Calculated properties

When a (11-20) slab of calcium platinum phosphide (CaPtP) [P-6m2, no. 187] (22.1 Å film) is calculated with vdW-DF, the electronic DOS in a window of about ±0.2 eV centered on the Fermi energy is 0.493 states/eV per atom.
When a molybdenum-for-tungsten substitution (Mo_W) in Nb-W-Rh compound Nb6WRh [Pm-3, no. 200] (1 in 4) is calculated with r²SCAN, the electronic DOS in a window of about ±0.4 eV centered on the Fermi energy is 0.942 states/eV per atom.
When the (11-20) surface of Ti2RhNiSb2 [R3m] (10.5 Å film) is calculated with LDA, the electronic DOS in a window of about ±0.2 eV centered on the Fermi energy is 0.515 states/eV per atom, the spin polarization near the Fermi level is 8.48 % and the largest atomic spin magnetic moment is 0.392 μB.
When a (10-10) slab of hafnium titanium silicide (HfTiSi) [P-62m, no. 189] (18.0 Å film) is calculated with GGA-PBEsol, the electronic DOS in a window of about ±0.2 eV centered on the Fermi energy is 0.763 states/eV per atom.
When lanthanum yttrium bismuth antimonide (La3Y2Bi4Sb) [Imm2, no. 44] is calculated with GGA-PBEsol, the cell volume per atom is 32.9 Å³/atom.
We ran HSE on Sb substituting for Mo (site 2 of 2) in β-MgMoO4 [C2/m] (1 in 4) and found that its calculated largest energy gap near the Fermi level is 3.595 eV, its calculated occupied-unoccupied gap is 0.715 eV, its total spin magnetic moment of the cell is 1 μB and its largest atomic spin magnetic moment is 0.408 μB. In experiments on undoped MgMoO4 (C2/m), the band gap is 4.97 eV (single crystal, optical absorption edge).
When a neutral Hf interstitial in HfZrSn2S8 [C2/m] (24-atom cell, from the pure elements) is calculated with GGA-PBEsol (remark: doubtful: a label or description may not fit the structure that was computed), the formation enthalpy is -3.89 eV.
We ran rVV10 on a nitrogen-for-carbon substitution (N_C) (site 3 of 6) in Sn3Si5C6Ge2 [R3m, no. 160] (16.7% N) and found that its electronic DOS in a window of about ±0.4 eV centered on the Fermi energy is 0.210 states/eV per atom.
When Cd substituting for Ag (16-fold site) in Au7Ag6 [R-3m] (1 in 24) is calculated with GGA-PBEsol, the energy of substitution is -0.41 eV.
When a (0001)-oriented slab of Fe (elemental iron) (about 8 Å thick) is calculated with LDA+SOC (remark: doubtful), the workfunction is 5.54 eV.
We ran r²SCAN on a (1 1 0) slab of magnesium palladium antimonide (MgPd2Sb) [Fm-3m, no. 225] (11.4 Å film) and found that its electronic DOS in a window of about ±0.2 eV centered on the Fermi energy is 0.358 states/eV per atom.
We ran optPBE-vdW on a (0 0 1) slab of Sr-Ni-Ga compound SrNi2Ga2 [Fddd, no. 70] (9.4 Å film) and found that its workfunction is 3.80 eV.
We ran SevenNet-l3i5 (machine-learned potential) on the Y-Ru-Ga compound Y6RuGa2 [P-62m, no. 189] and found that its modulus of rigidity (Hill average) is 13.38 GPa, its VRH-averaged elastic modulus E is 37.52 GPa, its single-crystal elastic constant C11 is 78.07 GPa, its single-crystal elastic constant C12 is 51.24 GPa, its single-crystal elastic constant C13 is 59.36 GPa and its single-crystal elastic constant C33 is 80.23 GPa.
When neutral antimony on the gallium site (Sb_Ga) in GaGe2Sb [I-42d, no. 122] (32-atom cell) is calculated with r²SCAN, the electronic DOS in a window of about ±0.4 eV centered on the Fermi energy is 0.270 states/eV per atom.
We ran HSE on a (11-20) slab of Hf-Ni-Cu-Al compound Hf2NiCu3Al2 [P3m1, no. 156] (10.4 Å film) and found that its workfunction is 4.52 eV.
We ran LDA on a (110)-oriented slab of Hf-Nb-Ga compound Hf2NbGa (about 7 Å thick, with In for the outermost Ga) and found that its electronic DOS in a window of about ±0.2 eV centered on the Fermi energy is 0.994 states/eV per atom.